Simulation summary

r2SCAN run on BaSm2PdO5 in P4/mbm finished: elastic shear modulus = 65 GPa, Young's modulus of elasticity = 169 GPa
r²SCAN run on ZnO, doped with 10^20.7 cm⁻³ Li, grown at 400 °C with anion share 0.9 and 10^−0.5 bar of hydrogen, annealed at 400 °C (remark: hydrogen from H2 or its compound with the anion, whichever gives it the lower chemical potential) finished: electronic chemical potential μe at room temperature = 0.0580 eV, log10 concentration at the solubility limit (at./cm³) = 19.22, dopant chemical potential relative to saturation = 0.201 eV
r2SCAN run on Tm3Cu4Ga4(121) surface in Immm finished: r2SCAN-calculated energy of nondissociative adsorption of NH3 = -1.20 eV
r2SCAN run on SrPdF4 in I4/mcm finished: volume = 15.1 Å^3/atom
r²SCAN+rVV10 run on CaAu2O4 in I4_1/a finished: calculated energy gap = 2.06 eV
r2SCAN run on Mg2PtSi in P6_3/mmc finished: volume = 16.9 Å^3/atom; vs experimental value: volume 16.73 Å³/atom (diffraction)
HSE06 run on Ac2ZrSe5 in Pnma finished: calculated minimum vertical gap between the valence and conduction bands = 1.71 eV
r2SCAN run on Th2As3Se in P4/nmm finished: ΔEf = -1.44 eV per atom